Q: What does revPBE give for L12 Pt3In (+0.8% isotropic strain within the (111) plane)?
A: The density of states at the Fermi level is 0.801 states/eV per atom and the average Fermi velocity is 3.886 10⁵ m/s.

When Ni (Fm-3m) is measured, the shear modulus is 76 GPa (typical value), the Young's modulus is 207 GPa (bulk) and the C11 is 261.2 GPa (0 K).
Q: What does r²SCAN give for nickel in Fm-3m, no. 225?
A: The density of states at the Fermi level is 1.193 states/eV per atom, the average Fermi velocity is 3.686 10⁵ m/s, the spin polarization near the Fermi level is -76.87 %, the arithmetic mean of the Voigt and Reuss shear moduli is 111.1 GPa, the modulus of elasticity (Hill average) is 285.5 GPa and the C11 is 315.0 GPa.

Task: estimate the DFT-LDA result for Ti2Fe4SnC in P4/mmm (at 2.5 GPa).
Answer: density of states at the Fermi level 0.224 states/eV per atom

Q: What does r²SCAN give for PtNi3Al4 in P4/mmm, no. 123?
A: The density of states at the Fermi level is 0.402 states/eV per atom.

Task: estimate the GGA-PBEsol result for Al2PBi in R-3m, no. 166 ((0001)-plane biaxial strain: +2.4%, cell clamped out of plane).
Answer: density of states at the Fermi level 0.426 states/eV per atom, average Fermi velocity 9.383 10⁵ m/s, E_strained − E_unstrained 12.62 meV/atom and mean in-plane stress σ∥ (positive = tensile) 3.852 GPa

Q: What does GGA-PBE give for AgNa2N in P4/mmm?
A: The density of states at the Fermi level is 0.262 states/eV per atom and the average Fermi velocity is 2.307 10⁵ m/s.

Q: What does rev-vdW-DF2 give for NbMoSe3S in P3m1, no. 156 (+3% isotropic strain within the (0001) plane)?
A: The density of states at the Fermi level is 0.570 states/eV per atom, the E_strained − E_unstrained is 23.38 meV/atom and the mean in-plane stress σ∥ (positive = tensile) is 5.639 GPa.

Task: estimate the RPBE result for Ga2CS in R-3m, no. 166.
Answer: density of states at the Fermi level 0.304 states/eV per atom and average Fermi velocity 6.360 10⁵ m/s

Q: What does r²SCAN give for a sheet of AuP (remark: doubtful)?
A: The density of states at the Fermi level is 0.477 states/eV per atom.

Q: What does GGA-PBE give for ordered W0.5Mo0.5 in Cmmm, no. 65?
A: The density of states at the Fermi level is 0.520 states/eV per atom and the average Fermi velocity is 7.918 10⁵ m/s.

Q: What does DFT-LDA give for B31 nickel monosilicide?
A: The density of states at the Fermi level is 0.261 states/eV per atom.

Task: estimate the GGA-PBEsol result for MnPdAgIn in F-43m.
Answer: density of states at the Fermi level 0.477 states/eV per atom, average Fermi velocity 6.570 10⁵ m/s, spin polarization near the Fermi level -31.23 % and max. atomic spin moment ms 3.863 Bohr magnetons

Task: estimate the WC result for Ge2ZnH6 in I4/mmm, no. 139.
Answer: density of states at the Fermi level 0.125 states/eV per atom

Task: estimate the PBE+D3(BJ) result for WSeTe in P3m1, no. 156 (2 GPa).
Answer: density of states at the Fermi level 0.292 states/eV per atom and average Fermi velocity 3.667 10⁵ m/s

Q: What does GGA-PBEsol give for W2Co3Ni3 in Pmmm?
A: The density of states at the Fermi level is 1.137 states/eV per atom.

Q: What does AM05 give for Hg3S2Se in P-3m1 (on the lattice of Pb3S2Se) (remark: doubtful)?
A: The density of states at the Fermi level is 0.654 states/eV per atom.